Calculated properties

Crystal & Space group & System & expt. & Functional & Remark & Result \\
\hline
cubic magnesium copper germanide MgCu$_2$Ge & Fm-3m, no. 225 & on the lattice of LiCu2Ge & - & DFT-r2SCAN & - & density of states within about 0.2 eV of the Fermi level 0.171 states/eV per atom; mean Fermi velocity 7.689 10⁵ m/s \\
epsilon-Ti$_2$N & P4$_2$/mnm, no. 136 & +2.4% uniaxial strain along [110] & unstrained Ti2N (P42/mnm): volume 12.37 Å³/atom (diffraction) & CHGNet 0.3.0 (machine-learned potential) & - & volume 12.5 Å³/atom \\
trigonal barium magnesium antimonide BaMg$_2$Sb$_2$ & P-3m1, no. 164 & +1.6% biaxial strain in the (0001) plane, other dimensions held & - & PBE+D3 & - & energy relative to the unstrained cell 4.944 meV/atom; mean in-plane stress, positive in tension 1.444 GPa \\
tetragonal TlMgBi intermetallic & P4/nmm, no. 129 & - & - & DFT-PBEsol & - & formation energy -0.17 eV/atom \\
BN & F-43m & at 16 GPa & BN (zincblende, F-43m) at ambient pressure: thermal conductivity 760 W/(m K) (298 K) & PET-OMat-S (machine-learned potential) & - & mean lattice thermal conductivity at 300 K 944.5 W/(m K); mean lattice thermal conductivity at 300 K with a single isotope of each element 1887 W/(m K) \\
FeSi-type CoSi & - & at 1.5 GPa & CoSi (P213) at ambient pressure: bulk modulus 207 GPa & DFT-PBEsol & - & bulk modulus 249 GPa \\
tetragonal TaTiW$_2$ intermetallic & P4/mmm, no. 123 & - & - & DFT-PBEsol & without LO-TO splitting & highest zone-center phonon 268 cm-1 \\
zinc-blende InP & - & at 6 GPa & InP (F-43m) at ambient pressure: hole mass 0.4 m_e (averaged) & PBEsol+D3(BJ) & - & hole mass (harmonic mean over directions) 0.172 m_e \\
hexagonal CaPt$_5$ intermetallic & P6/mmm, no. 191 & - & - & DFT-PBEsol & - & density of states within about 0.2 eV of the Fermi level 0.598 states/eV per atom; Drude plasma energy (mean over directions) 5.041 eV; Drude plasma energy (in the basal plane) 4.658 eV; Drude plasma energy (along c) 5.729 eV; resistivity times mean free path, ρλ (mean over directions) 11.66 10⁻¹⁶ Ω m²; resistivity times mean free path, ρλ (in the basal plane) 14.27 10⁻¹⁶ Ω m² \\
MgGeN2 & P3m1 & +3% biaxial strain in the (0001) plane & - & PET-OMAD-S (machine-learned potential) & - & energy relative to the unstrained cell 18.73 meV/atom; mean in-plane stress, positive in tension 7.870 GPa \\
tetragonal Zn$_2$STe & P-4m2, no. 115 & +3.6% biaxial strain in the (001) plane, other dimensions held & unstrained ZnS0.5Te0.5 (alloy): band gap 2.36 eV & HSE06@PBE & - & calculated band gap 1.73 eV \\
cubic Sr$_4$Se$_3$S & Pm-3m, no. 221 & - & - & DFT-PBE & doubtful: it includes the strain energy of another functional's geometry & formation energy -2.04 eV/atom \\
hexagonal hafnium molybdenum nitride HfMoN$_2$ & P-6m2, no. 187 & on the lattice of HfNbN2 & - & DFT-PBEsol & - & lowest optical phonon at the zone centre (negative if imaginary) 67.87 cm⁻¹ \\
YPtSb & F-43m & - & band gap 0.16 eV (high-temperature resistivity) & DFT-HSE06 & - & calculated smallest direct gap 1.020 eV \\
C14 Mg$_2$Sr & - & on the lattice of BaMg2 & - & DFT-PBEsol & - & mean distance to the nearest neighbour 3.401 Å; mean distance from the Sr site to its 16 nearest neighbours 3.853 Å \\
berndtite (SnS$_2$) & P-3m1, no. 164 & +1% biaxial strain in the (0001) plane & unstrained SnS2 (P-3m1): a = 3.649 Å (powder X-ray diffraction), density 4.49 g/cm³ & PBE+D3(BJ) & - & lattice constant a 3.710 Å; lattice constant c 5.737 Å; density 4.441 g/cm³; mean distance to the nearest neighbour 2.596 Å; shortest distance from S to its first shell of neighbours 2.596 Å; longest distance from S to its first shell of neighbours 2.596 Å \\
C15 ZrZn2 & Fd-3m & -1% uniaxial strain along [001] & - & DFT-PBEsol & doubtful: the k-mesh, or the interpolation on it, may be too coarse & electron-phonon coupling constant λ 0.735 \\
cubic cesium rubidium fluoride Cs$_3$RbF$_4$ & Pm-3m, no. 221 & - & - & DFT (LDA) & - & formation energy -2.88 eV/atom \\
antifluorite Mg$_2$Ge & Fm-3m, no. 225 & - & - & DFT-PBE & - & volume 22.0 Å³/atom \\
rhombohedral thallium bismuth telluride TlBiTe$_2$ & R-3m, no. 166 & - & - & PBE0 & - & calculated band gap 1.05 eV \\
WMo2 & I4/mmm & - & - & DFT-r2SCAN & - & lowest optical phonon at the zone centre (negative if imaginary) 161.3 cm⁻¹ \\
rhombohedral sodium yttrium selenide NaYSe$_2$ & R-3m, no. 166 & -1.6% biaxial strain in the (0001) plane & - & DFT-PBEsol & - & shear modulus (Hill average) 27.58 GPa; Young's modulus (Hill average) 68.77 GPa; elastic constant C11 98.46 GPa; elastic constant C12 28.19 GPa; elastic constant C13 24.94 GPa \\
Bi2O2S & P-3m1 & - & - & DFT-PBEsol & - & bulk modulus 107 GPa \\
rock-salt BaS & - & at 4 GPa & BaS (rock salt, Fm-3m) at ambient pressure: band gap 3.8 eV & DFT-PBEsol & - & calculated band gap 1.83 eV \\